Computed values

DFT (PBEsol) gives ordered Cd₀.₂₅Zn₀.₇₅Se in Cm a mean atomic volume of 23.8 Å³ per atom. MACE-MPA-0 (machine-learned potential) gives zinc blende aluminum arsenide in F4̄3m (biaxial ε∥ = -2.25%, (001) plane) a mean atomic volume of 23.0 Å³ per atom. Measurements on unstrained AlAs (F-43m) find a volume of 22.67 Å³/atom (diffraction). PET-OMAD-S (machine-learned potential) predicts that B1 potassium bromide has a mean atomic volume of 35.1 Å³ per atom. In the lab, it shows a volume of 35.94 Å³/atom (diffraction). DFT (PBEsol) predicts that L12 SnPt₃ has a mean atomic volume of 16.1 Å³ per atom. When it is measured, the volume is 16.00 Å³/atom (diffraction). DFT (PBEsol) gives Zr2CN in P4/mmm a mean atomic volume of 12.3 Å³ per atom. DFT (PBE) gives rock salt calcium sulfide (biaxial ε∥ = +0.75%, (001) plane) a mean atomic volume of 23.7 Å³ per atom. Experiment gives unstrained CaS (Fm-3m) a volume of 23.03 Å³/atom (diffraction). MEAM (force field) gives 2H-silicon carbide in P6₃mc (pressurized to 4 GPa) a mean atomic volume of 10.2 Å³ per atom. Experimentally, SiC (P63mc) at ambient pressure has a volume of 10.34 Å³/atom (diffraction). DFT (r2SCAN) gives NiAs-type CuSn in P6₃/mmc (biaxial ε∥ = +1.2%, (0001) plane) a mean atomic volume of 18.9 Å³ per atom. In experiments on unstrained CuSn (P63/mmc), the volume is 19.33 Å³/atom (diffraction). Stillinger-Weber (force field) predicts that ordered Cd₀.₅Hg₀.₅S in R3m has a mean atomic volume of 25.0 Å³ per atom. rev-vdW-DF2 gives D022 TaAl3 in I4/mmm (at 9 GPa) a mean atomic volume of 14.9 Å³ per atom. Measurements on TaAl3 (I4/mmm) at ambient pressure find a volume of 15.75 Å³/atom (293 K, diffraction). r2SCAN+rVV10 gives Ir₃V in Pm3̄m a mean atomic volume of 13.8 Å³ per atom. Experiment gives it a volume of 13.83 Å³/atom (diffraction). DFT (PBEsol) gives CdPb₃S₄ in R3̄m a mean atomic volume of 24.1 Å³ per atom. rigid-ion Morse (force field) predicts that rutile germanium dioxide in P4₂/mnm (pressurized to 1.5 GPa) has a mean atomic volume of 9.4 Å³ per atom. Experiment gives GeO2 (P42/mnm) at ambient pressure a volume of 9.20 Å³/atom (diffraction). DFT (PBEsol) gives Al₂GaInP₄ in I4̄2m a mean atomic volume of 21.5 Å³ per atom. DFT (r2SCAN) gives Al₂AuCo in Fm3̄m a mean atomic volume of 13.6 Å³ per atom. DFT-LDA predicts that zinc blende ZnSe has a mean atomic volume of 21.6 Å³ per atom. Measurements on it find a volume of 22.76 Å³/atom (diffraction). DFT (PBEsol) predicts that Cd₂CaSb₂ in P3̄m1 has a mean atomic volume of 27.9 Å³ per atom. Measurements on it find a volume of 28.44 Å³/atom (diffraction). GFN1-xTB (tight binding) predicts that CuAu-ordered GaP₀.₅As₀.₅ (biaxial ε∥ = +2.25%, (001) plane) has a mean atomic volume of 23.7 Å³ per atom. DFT (PBEsol) gives NbZrCN in I4₁md a mean atomic volume of 11.5 Å³ per atom. PET-MAD-S 1.6 (machine-learned potential) gives A7 antimony (biaxial ε∥ = -0.75%, (101̄0) plane) a mean atomic volume of 31.4 Å³ per atom. In experiments on unstrained Sb (R-3m), the volume is 30.21 Å³/atom (299 K, diffraction). PET-OMAD-S (machine-learned potential) gives rock salt scandium antimonide (pressurized to 1.5 GPa) a mean atomic volume of 23.9 Å³ per atom. Experiment gives ScSb (Fm-3m) at ambient pressure a volume of 25.14 Å³/atom (diffraction). DFT (PBEsol) predicts that antifluorite rubidium telluride has a mean atomic volume of 50.1 Å³ per atom. DFT (PBEsol) predicts that AlB₂N₂P in I4̄m2 (-2.4% uniaxial strain parallel to [100]) has a mean atomic volume of 9.2 Å³ per atom. DFT (PBEsol) gives Ni₂CuSi in Fm3̄m a mean atomic volume of 10.7 Å³ per atom.